DFT results

[PBE0@PBE] AlBN2 (R3m), ε_[0001] = +1%, uniaxial: computed Eg^dir = 5.978 eV
[MS2] RbO3Cl (R3m): formation energy = -0.67 eV per atom [experiment: formation enthalpy = -392.4 kJ/mol (298 K)]
[PET-OMAD-S (machine-learned potential)] Heusler InPd2Y: volume = 18.7 Å³/atom
[PBEsol] Cd3Hf (I4/mmm): resistivity ρ at 300 K = 35.4 uOhm cm
[PET-MAD-S 1.6+D3(BJ) (machine-learned potential)] zinc(II) oxide (F-43m), ε_[001] = +1%, uniaxial: E_strain = 0.155 meV per atom, uniaxial stress (tension positive) = 0.472 GPa
[LDA] LiRbO (P4/nmm): lowest Γ-point phonon frequency excluding acoustic modes (imaginary reported as negative) = 74.41 cm-1
[rev-vdW-DF2] OsTi (Pm-3m), using the HfOs cell parameters (remark: doubtful): mean Fermi velocity ⟨vF⟩ = 5.153 10⁵ m/s
[PBE0] zinc-blende ZnS (F-43m): computed Eg^dir = 4.224 eV [experiment: band gap = 3.7 eV (295 K, optical transmission)]
[PBEsol] Cu3Au-type SnNi3: volume = 12.4 Å³/atom [experiment: volume = 13.03 Å³/atom (diffraction)]
[PBE] AlTa2Ti (P4/mmm), using the TiW2Al cell parameters: DOS within ~0.2 eV of EF = 1.012 states/eV per atom, mean Fermi velocity ⟨vF⟩ = 2.943 10⁵ m/s
[PBEsol] beryllium tungstate (F-43m): εs = 4.0
[PET-OMAD-S (machine-learned potential)] face-centered cubic platinum, under 2.5 GPa: polycrystalline longitudinal sound velocity = 3.926 km s⁻¹, polycrystalline transverse sound velocity = 1.404 km s⁻¹, Debye temperature derived from elastic moduli = 193.2 K [experiment: Pt (Fm-3m) at ambient pressure: longitudinal speed of sound = 4.15 km/s, transverse speed of sound = 1730 m/s (293 K), Debye temperature = 225 K]
[PW91] ZnMgSe2 (R-3m) (remark: doubtful): hole conductivity effective mass (directional harmonic mean) = 0.574 m_0
[r²SCAN] AlMo3 (Immm): DOS within ~0.2 eV of EF = 0.708 states/eV per atom, mean Fermi velocity ⟨vF⟩ = 3.985 10⁵ m/s, free-carrier plasma energy averaged over all directions = 4.893 eV, orientation-averaged ρλ product = 9.806 10⁻¹⁶ Ω m²
[r²SCAN] VTa3C4 (Cmmm): volume = 10.6 Å³/atom
[PBE+D3(BJ)] zinc-blende carborundum: electron effective mass = 0.29 m_0 [experiment: electron mass = 0.31 m_e (zincblende)]